- calcite-type iron borate: vdW-DF2 average volume per atom 10 A^3/atom; vs measured: volume 8.95 Å³/atom (diffraction)
- D03 GaFe3 in Fm-3m, no. 225: optB86b-vdW average volume per atom 12 A^3/atom; vs measured: GaFe3 (Pm-3m): volume 12.67 Å³/atom (diffraction)
- Ca2Fe2O5 in Pnma: r²SCAN0 average volume per atom 12 A^3/atom; vs measured: volume 12.46 Å³/atom (diffraction)
- Al20V2La in Fd-3m, no. 227: revPBE average volume per atom 17 A^3/atom; vs measured: volume 16.99 Å³/atom (293 K, diffraction)
- cubic vanadium nitride: PET-OMATPES (a learned potential that was trained on r²SCAN), at its own relaxed structure and not DFT's average volume per atom 9 A^3/atom; vs measured: volume 8.82 Å³/atom (293 K, diffraction)
- lithium tetraborate (Li2B4O7) in I41cd, no. 110: vdW-DF3-opt2 average volume per atom 9 A^3/atom; vs measured: volume 8.89 Å³/atom (diffraction)
- tetragonal barium carbide in I4/mmm, no. 139: PET-OMATPES (a learned potential that was trained on r²SCAN), at its own relaxed structure and not DFT's average volume per atom 23 A^3/atom
- GdAl2 in Fd-3m: PBE0 average volume per atom 21 A^3/atom
- L12 YPd3 in Pm-3m: DFT-PBEsol average volume per atom 17 A^3/atom; vs measured: volume 16.74 Å³/atom (diffraction)
- hexagonal chromium disilicide: RPBE average volume per atom 12 A^3/atom; vs measured: volume 12.02 Å³/atom (diffraction)
- cobalt phosphorus trisulfide (CoPS3) in C2/m, no. 12: r²SCAN+D3 (remark: D3 may have made this false) average volume per atom 19 A^3/atom
- Dy3Ga5O12 in Ia-3d: HSEsol average volume per atom 11 A^3/atom; vs measured: volume 11.65 Å³/atom (300 K, diffraction)
- zirconium trisulfide (ZrS3) in P21/m, no. 11: r²SCAN+D3 average volume per atom 21 A^3/atom
- orthorhombic FeLuO3: PBE+U average volume per atom 11 A^3/atom; vs measured: volume 10.94 Å³/atom (diffraction)
- T1-pentamolybdenum trisilicide: revPBE+D3 average volume per atom 14 A^3/atom; vs measured: volume 14.17 Å³/atom (diffraction)
- FeB-type LaSi in Pnma: PBE+D3 average volume per atom 25 A^3/atom; vs measured: volume 25.16 Å³/atom (diffraction)